At the r2SCAN meta-GGA level, VGeS4 in I41md (remark: doubtful: the cell and its end members may not have kept one structure) shows an alloy formation enthalpy from the P42/mnm parent compounds VS2 and GeS2 of -12.24 meV/atom.
At the r2SCAN meta-GGA level, Li3Lu2ScSe6 in P-31m shows a min. optical phonon freq. at Γ (imag. as negative) of 71.38 cm^-1, a relative permittivity εr (electronic contribution, averaged over directions) of 6.577, a zero-frequency electronic refractive index (directional average) of 2.565 and a ne − no of -0.297.
At the PBEsol+SOC level, Zr2MgAl in Cmmm (remark: doubtful) shows a Fermi velocity averaged over the Fermi surface of 3.119 10⁵ m/s.
According to DFT (PBEsol), Ca3Al in P-6m2 has a ρ0λ within the basal plane of 13.76 10⁻¹⁶ Ω m² and an out-of-plane (c-axis) ρλ product of 24.19 10⁻¹⁶ Ω m².
At the PET-MAD-S 1.6 (machine-learned potential) level, ordered Sr0.5Ca0.5Cl2 in P4/mmm (1/1 superlattice) shows an enthalpy of formation of -2.8 eV/atom.
At the DFT-LDA level, full-Heusler ScCo2Sn (P = 15 GPa) shows a net magnetic moment μ of 0.2 Bohr magnetons per atom. As measured, ScCo2Sn (Fm-3m) at ambient pressure has a saturation moment per atom of 0.255 μB (at 4.2 or 5 K).
At the r2SCAN meta-GGA level, La2Y2PSbBi2 in P2/m (-1.2% equibiaxial strain in (100)) shows a maximum first-shell La–neighbour separation r_max of 3.257 angstrom and a strain perpendicular to the (100) plane of 1.102 %.
According to DFT (PBEsol), W3NbC4 in P-6m2 has a min. optical phonon freq. at Γ (imag. as negative) of 109.6 cm^-1, a ρph(300 K) in the ab plane of 17.52 μΩ-cm, a c-axis resistivity due to electron-phonon scattering at 300 K of 50.72 μΩ-cm, an electron-phonon coupling constant λ of 0.308 and a mean free path of electrons at 300 K of 8.479 nm.
According to r2SCAN meta-GGA, Li2Ga2S3Se in C2 has a volume per atom of 21 A^3/atom.
According to r2SCAN meta-GGA, YSbO2F2 in P-4m2 has a ρ_calc of 5.714 g/cm³, a ⟨dNN⟩ of 2.279 angstrom, a unit cell dimension a of 3.848 angstrom, a c-axis lattice parameter of 5.509 angstrom and a mean Sb-site bond distance (CN = 8) of 2.400 angstrom.
According to TPSSh, Ag2GeS3 in Cmc2_1 has a calculated electronic band gap of 1.3 eV. When it is measured, the band gap is 1.98 eV (optical absorption edge).
At the DFT (PBEsol) level, LiLa2CuO2S2 in P-4m2 shows a B0 of 82 GPa.